Computed values

We ran r2SCAN on ordered Ge0.5Si0.5O2 (I-4) ((001) in-plane biaxial strain of +2.25%) and found that its strain-induced change in total energy is 1.066 meV atom⁻¹ and its average in-plane stress (σxx + σyy)/2 (tensile > 0) is 0.899 GPa.
When L12 Zn3Mn (at the lattice parameters of VZn3) is calculated with r2SCAN, the total magnetic moment per atom is 0.80 Bohr magnetons per atom.
When Sn2CSiO8 (C2) ((100) in-plane biaxial strain of +3%) is calculated with PBE, the longest Sn–neighbour distance in the first coordination sphere is 2.017 Å and the strain along the (100) plane normal is -2.448 %.
We ran PBEsol on eta-diiron carbide and found that its length of lattice vector a is 4.255 Å, its b-axis length is 4.642 Å, its cell parameter along the c axis is 2.804 Å, its ρ is 7.418 g/cm³, its average nearest-neighbor distance is 1.905 Å and its shortest C–X distance (X in the first shell) is 1.905 Å. Measurements on Fe2C (Pnnm) find a = 4.318 Å (nanostructure, quoted experiment, on the paper's own axes). Measurements on Fe2C (phase not stated) find a density of 7.185 g/cm³ (X-ray).